Ga$_2$AlAsBi$_2$ (P3m1, no. 156) by r²SCAN → density 6.303 g/cm^3, mean nearest-neighbor separation 2.604 Å, a-axis length 4.344 Å, unit-cell parameter c 10.63 Å, avg. NN distance at the Bi site (4 neighbors) 2.707 Å
In2Al2Te3S3 (Cm) by r2SCAN+D3(BJ) → density 4.543 g/cm^3, mean nearest-neighbor separation 2.471 Å, a-axis length 13.76 Å, lattice parameter b 3.915 Å, unit-cell parameter c 10.48 Å, interaxial angle β in the conventional cell 99.21 °
CrRh$_3$ (Pm-3m, no. 221) by r²SCAN → density 11.03 g/cm^3, mean nearest-neighbor separation 2.678 Å, a-axis length 3.787 Å, avg. NN distance at the Rh site (12 neighbors) 2.678 Å
InCdBiBr$_2$Cl$_4$ (C2, no. 5) by HSE → density 3.955 g/cm^3, mean nearest-neighbor separation 2.760 Å, a-axis length 7.138 Å, lattice parameter b 12.20 Å, unit-cell parameter c 7.121 Å, interaxial angle β in the conventional cell 92.19 °
ScAgS$_2$ (P-42$_1$m, no. 113) by HSE → density 4.648 g/cm^3, mean nearest-neighbor separation 2.552 Å, a-axis length 6.364 Å, unit-cell parameter c 3.827 Å, mean nearest-neighbour (NN) distance of scandium for a coordination number of 6 2.650 Å
ZrVCu (Imma) by r²SCAN → density 7.186 g/cm^3, mean nearest-neighbor separation 2.606 Å, a-axis length 4.736 Å, lattice parameter b 5.307 Å, unit-cell parameter c 7.565 Å, avg. NN distance at the Cu site (12 neighbors) 2.791 Å
CuAu-type copper indium telluride by r²SCAN → density 5.929 g/cm^3, mean nearest-neighbor separation 2.649 Å, a-axis length 4.416 Å, unit-cell parameter c 6.227 Å, avg. NN distance at the Te site (4 neighbors) 2.707 Å [experiment: CuInTe2 (chalcopyrite, I-42d): density 6.1 g/cm³]
AuPb (P2$_1$/m, no. 11) by GGA-PBEsol → density 14.32 g/cm^3, mean nearest-neighbor separation 2.917 Å, a-axis length 3.930 Å, lattice parameter b 4.304 Å, unit-cell parameter c 5.856 Å, interaxial angle β in the conventional cell 108.8 °
PbFBr (P4/nmm, no. 129) by HSE → density 7.304 g/cm^3, mean nearest-neighbor separation 2.768 Å, a-axis length 4.152 Å, unit-cell parameter c 8.074 Å, avg. NN distance at the Br site (13 neighbors) 3.540 Å [experiment: a = 4.18, c = 7.59 Å]
TaNi$_2$Al (Fm-3m, no. 225) by r²SCAN → density 10.34 g/cm^3, mean nearest-neighbor separation 2.570 Å, a-axis length 5.935 Å, avg. NN distance at the Ni site (8 neighbors) 2.570 Å [experiment: a = 5.96 Å]
MnIrGa (I4mm) by GGA-PBEsol (remark: not the ground state) → density 13.56 g/cm^3, mean nearest-neighbor separation 2.543 Å, a-axis length 2.716 Å, unit-cell parameter c 10.52 Å, avg. NN distance at the Ir site (14 neighbors) 2.767 Å
LiCu2SbS4 (I-42m) by r²SCAN → density 3.967 g/cm^3, mean nearest-neighbor separation 2.326 Å, a-axis length 5.490 Å, unit-cell parameter c 10.67 Å, avg. NN distance at the Sb site (4 neighbors) 2.400 Å
LiSrAs (P-6m2) by GGA-PBEsol → density 3.987 g/cm^3, mean nearest-neighbor separation 2.781 Å, a-axis length 4.363 Å, unit-cell parameter c 4.281 Å, avg. NN distance at the Sr site (12 neighbors) 3.306 Å
Heusler YAu2In (Fm-3m) by r²SCAN → density 11.82 g/cm^3, mean nearest-neighbor separation 3.010 Å, a-axis length 6.951 Å, avg. NN distance at the Y site (8 neighbors) 3.010 Å [experiment: a = 6.893 Å]
Ge$_3$As$_4$ (I-43d, no. 220) by r²SCAN → density 5.303 g/cm^3, mean nearest-neighbor separation 2.473 Å, a-axis length 8.655 Å, avg. NN distance at the Ge site (8 neighbors) 3.114 Å
Ba2SrZrAl2O9 (P-3m1) by r²SCAN → density 5.731 g/cm^3, mean nearest-neighbor separation 2.105 Å, a-axis length 5.623 Å, unit-cell parameter c 6.892 Å, mean nearest-neighbour (NN) distance of strontium for a coordination number of 12 2.787 Å, mean nearest-neighbour (NN) distance of barium for a coordination number of 12 2.827 Å
RbCsAgAu$_3$P$_2$ (Cm, no. 8) by r²SCAN → density 6.195 g/cm^3, mean nearest-neighbor separation 2.672 Å, a-axis length 15.27 Å, lattice parameter b 6.241 Å, unit-cell parameter c 5.862 Å, interaxial angle β in the conventional cell 110.0 °
Cs$_2$ZnCl$_2$Br$_2$ (I4/mmm, no. 139) by r²SCAN → density 3.993 g/cm^3, mean nearest-neighbor separation 2.829 Å, a-axis length 5.214 Å, unit-cell parameter c 17.19 Å, avg. NN distance at the Zn site (6 neighbors) 2.580 Å
Ir$_6$Cu$_3$MgZn$_2$ (Cmm2, no. 35) by r²SCAN → density 15.12 g/cm^3, mean nearest-neighbor separation 2.626 Å, a-axis length 3.856 Å, lattice parameter b 11.55 Å, unit-cell parameter c 7.392 Å, mean nearest-neighbour (NN) distance of zinc for a coordination number of 12 2.693 Å
SnGe$_4$Pb (P3m1, no. 156) by r²SCAN → density 6.133 g/cm^3, mean nearest-neighbor separation 2.572 Å, a-axis length 4.278 Å, unit-cell parameter c 10.53 Å, avg. NN distance at the Pb site (4 neighbors) 2.686 Å
ordered Ba$_{0.75}$Ca$_{0.25}$Se (Cmmm, no. 65) by r²SCAN → density 4.675 g/cm^3, mean nearest-neighbor separation 3.186 Å, a-axis length 9.176 Å, lattice parameter b 12.96 Å, unit-cell parameter c 4.586 Å, avg. NN distance at the Se site (6 neighbors) 3.245 Å
TiSTe (P63mc) by rVV10 → density 4.779 g/cm^3, mean nearest-neighbor separation 2.560 Å, a-axis length 3.622 Å, unit-cell parameter c 12.70 Å, avg. NN distance at the Ti site (6 neighbors) 2.628 Å
Ta$_2$Cu (P2$_1$/m, no. 11) by r²SCAN → density 14.77 g/cm^3, mean nearest-neighbor separation 2.665 Å, a-axis length 2.779 Å, lattice parameter b 4.566 Å, unit-cell parameter c 7.560 Å, interaxial angle β in the conventional cell 94.37 °
In$_2$Al$_3$N$_4$Sb (Cm, no. 8) by r²SCAN → density 5.462 g/cm^3, mean nearest-neighbor separation 2.021 Å, a-axis length 11.10 Å, lattice parameter b 3.439 Å, unit-cell parameter c 8.703 Å, interaxial angle β in the conventional cell 116.7 °